| Formula | Symmetry | Case | experiment | Functional | Remark | Volume [Å3/atom] |
|---|---|---|---|---|---|---|
| Sn3Cd2O8 | C2/m | - | - | AM05 | - | 14 |
| Ti2ZrB6 | R-3m | - | - | hybrid DFT (HSE06) | - | 9 |
| antifluorite Mg2Si | - | +1% uniaxial strain along [111] | unstrained Mg2Si (Fm-3m): volume 21.22 Å³/atom (diffraction) | WC | - | 21 |
| Sn2HfSe6 | R-3 | +3.6% uniaxial strain along [11-20] | - | BEEF-vdW | - | 30 |
| NiPtY | Imma | - | - | hybrid DFT (HSE06) | - | 17 |
| SiP | P-3m1 | +1% biaxial strain in the (0001) plane | unstrained SiP (Cmc21): volume 20.64 Å³/atom (293 K, diffraction) | rev-vdW-DF2 | - | 21 |
| Au2CuSbS4 | I-42m | - | - | DFT (r2SCAN) | - | 22 |
| AuPS2 | Pm | - | - | SevenNet-l3i5+D3(BJ) (machine-learned potential) | doubtful: it relaxed to a cell whose proportions differ from the given one's by over 8% | 20 |
| Sc6Mg2C | Fm-3m | - | - | PET-OMAD-S (machine-learned potential) | - | 21 |
| SrMn2Sb2 | P-3m1 | - | - | PET-OMat-S (machine-learned potential) | not the ground state; doubtful: it relaxed to a cell whose proportions differ from the given one's by over 8% | 29 |
| LaBrI2 | P2_1/m | - | - | vdW-DF-cx | - | 35 |
| Ti2MoNbRu4 | P4/mmm | - | - | hybrid DFT (HSE06) | - | 15 |
| FeGe2 | I4/mcm | - | - | MACE-MPA-0 (machine-learned potential) | - | 15 |
| L12 Rh3Nb | - | +3% biaxial strain in the (110) plane | unstrained Rh3Nb (Pm-3m): volume 14.34 Å³/atom (diffraction) | DFT (PBEsol) | - | 15 |
| NaCsTe | P-6m2 | - | - | AM05 | - | 44 |
| InIrTiMg | F-43m | - | - | DFT (r2SCAN) | - | 17 |